Simulation summary

the (111) cuprite red copper oxide surface (t_film = 10.0 Å) was studied in HSE03, where its calculated band gap equals 1.6 eV. Experiment gives bulk Cu2O (Pn-3m) a band gap of 2.2 eV (direct).

InGaAl2O6 [Cm, no. 8] was studied in HSE06@PBE, where its calculated band gap equals 4.2 eV.

Within PBEsol+D3, Sb8Se5S7 [Pm] is found to have a calculated band gap of 0.8 eV.

The (10-10) surface of wurtzite CdTe [P63mc] (15.8 Å film) was studied in HSE06@PBE, where its calculated band gap equals 1.8 eV. When CdTe (P63mc) is measured, the band gap is 1.47 eV (film, UV-Vis absorption).

Within SCAN, Co2GeSi [P21, no. 4] is found to have a calculated band gap of 0.0 eV.

BaSr2TiMoO8 [R3m, no. 160] was studied in DFT (PBE), where its calculated band gap equals 2.6 eV.

InBAl2Sb4 [Pmm2] was studied in DFT-LDA, where its calculated band gap equals 0.0 eV.

Within r2SCAN meta-GGA, the (110) TiCu2Al surface [P4mm, no. 99] (t_film = 8.3 Å) is found to have a calculated band gap of 0.0 eV.

Ta2NbVO10 [Pm, no. 6] was studied in HSE06 hybrid DFT, where its calculated band gap equals 2.8 eV.

A two-dimensional structure of W2MoS5Se [Cm, no. 8] (2-layer) was studied in GLLB-SC, where its calculated band gap equals 1.7 eV.

Within DFT (PBE), scheelite-type strontium molybdate(VI) is found to have a calculated band gap of 3.7 eV.

Sb4S3Te3 [C2/m, no. 12] was studied in HSE06@PBE, where its calculated band gap equals 0.7 eV.

SiGe [Cm, no. 8] was studied in GLLB-SC, where its calculated band gap equals 0.9 eV. In experiments on Si0.5Ge0.5 (alloy, amorphous), the optical gap is 1.43 eV (film, hydrogenated a-Si,Ge:H, about 50 at.% Ge, magnetron sputtered, Tauc plot).

The (0001) surface of quartz (silicon(IV) oxide) [P3121, no. 152] (t_film = 12.7 Å) was studied in RPBE+D3, where its calculated band gap equals 4.0 eV. When bulk SiO2 (quartz, P3121) is measured, the band gap is 9.0 eV (approximate).

Within PBE+D3, MgCd5O6 [Cm] is found to have a calculated band gap of 0.2 eV.

Within DFT (PBE), the (001) Ti2SiGe3 surface [P2/c, no. 13] (t_film = 8.7 Å) is found to have a calculated band gap of 0.0 eV.

Within DFT (PBEsol), the (11-20) In2PAs surface [R3m, no. 160] (t_film = 10.6 Å) is found to have a calculated band gap of 0.8 eV.

the (11-20) LiBSe2 surface [P3m1, no. 156] (t_film = 5.3 Å) was studied in DFT-LDA, where its calculated band gap equals 1.0 eV.

Within HSE06@PBE, HfSSe [P21/m, no. 11] is found to have a calculated band gap of 1.5 eV.

the (001) γ-tellurium(IV) oxide surface [P212121, no. 19] (t_film = 17.6 Å) was studied in WC, where its calculated band gap equals 2.9 eV. As measured, bulk TeO2 (amorphous) has an optical gap of 3.79 eV (UV optical absorption).

face-centered cubic lanthanum metal was studied in r2SCAN meta-GGA, where its calculated band gap equals 0.0 eV. Experimentally, it has a band gap of 0 eV (fcc, a metal, no gap).

Within HSE06 hybrid DFT, Ga3Al3AsP5 [Cm, no. 8] is found to have a calculated band gap of 2.2 eV.

the (010) Cs6InAs3 surface [P21/m, no. 11] (t_film = 6.5 Å) was studied in DFT (PBE), where its calculated band gap equals 0.3 eV.

Within LDA+U, β-Zn2V2O7 [C2/m] is found to have a calculated band gap of 2.2 eV.

Within HSEsol, MgZnSiGeO6 [R3, no. 146] is found to have a calculated band gap of 5.2 eV.

Au4In4SnSb3 [Amm2] was studied in DFT (PBEsol), where its calculated band gap equals 0.0 eV.

silicon(IV) selenide [Ibam, no. 72] was studied in HSE06@PBE, where its calculated band gap equals 2.4 eV. In experiments on SiSe2 (phase not stated), the band gap is 2.4 eV.

Within HSE06@PBE, the (010) Ga3AlAs2P2 surface [Cm, no. 8] (t_film = 5.9 Å) is found to have a calculated band gap of 1.0 eV.

Within DFT (PBEsol), a two-dimensional structure of TaNbSn4Se12 is found to have a calculated band gap of 0.0 eV.

Within LAK, Zn3CdTe4 [P-43m, no. 215] is found to have a calculated band gap of 1.9 eV.

InGa3Te2SeS [Cm, no. 8] was studied in HSE06@PBE, where its calculated band gap equals 0.8 eV.

Within HSEsol, CdZn5TeS2Se3 [Cm, no. 8] is found to have a calculated band gap of 1.7 eV.